Calculated properties

crystal; symmetry; system; method; theoretical band gap [eV]; experimental value
MgZnO2; P3m1; +1.5% biaxial strain in the (0001) plane, other dimensions held; HSE06@PBE; 3.37; MgZnO2 (alloy, P63mc): band gap 4.5 eV (film)
tetragonal AlIn6As7; I-4m2; -4.5% uniaxial strain along [110]; PBE+D4; 0.00; -
rhombohedral AlGaLa2O6; R-3; -; DFT (r2SCAN); 4.77; -
orthorhombic Al3SbP2As2; Fmm2; -; DFT (PBE); 0.00; -
CsAuAgCl3; Ama2; -; DFT (r2SCAN); 2.37; -
orthorhombic GaYSc2N4; Pmmm; -; PBE0; 2.33; -
monoclinic BiMgSbSe4; C2/m; +1% uniaxial strain along [100]; DFT (PBEsol); 1.02; -
Sn5Si9; R3m; +2.4% uniaxial strain along [11-20], other dimensions held; DFT (PBE); 0.00; -
Zr3S; R-3c; -; DFT (PBEsol); 0.00; -
B20 CoSi; P2_13; -; PBE0; 0.00; -
C40 CrSi2; -; at 1.5 GPa; hybrid DFT (HSE06); 1.23; CrSi2 (C40, P6222) at ambient pressure: band gap 0.35 eV (single crystal)
BiGaPSb; Pmm2; -; DFT (LDA); 0.00; -